Simulation summary

B19 WIr
functional: r2SCAN
V/N: 14.9 Å³ per atom
expt.: volume = 14.78 Å³/atom (diffraction)

Ag₅Cr₂F₁₂ in C2/m
functional: r2SCAN
V/N: 14.3 Å³ per atom

MnFe₁₄Ge in Cmmm
functional: r2SCAN
V/N: 11.9 Å³ per atom

Sr₁₂Al₁₄O₃₃ in I4̄
functional: r²SCAN+rVV10
V/N: 15.7 Å³ per atom

LiCa₄B₃N₆ in Im3̄m
functional: r2SCAN
V/N: 12.7 Å³ per atom
expt.: volume = 12.86 Å³/atom (diffraction)

ZrV₃O₉ in Cc
functional: r²SCAN+U
V/N: 17.0 Å³ per atom

hcp Pr in P63/mmc
functional: r2SCAN
V/N: 37.0 Å³ per atom
expt.: volume = 34.51 Å³/atom (diffraction)

ZrGeTe₄ in Cmc2₁
functional: HSE06+D3
V/N: 27.3 Å³ per atom
expt.: volume = 29.04 Å³/atom (150 K, diffraction)

TlThF₅ in P2₁/c
functional: r²SCAN+rVV10
V/N: 15.9 Å³ per atom

MnCu₅ in C2/m
functional: r2SCAN
V/N: 12.0 Å³ per atom

ErB₂C₂ in P4/mbm
functional: r2SCAN
V/N: 9.9 Å³ per atom
expt.: volume = 9.97 Å³/atom (diffraction)

Bi₂MgTe₄ in R3̄m
functional: r²SCAN+rVV10
V/N: 32.6 Å³ per atom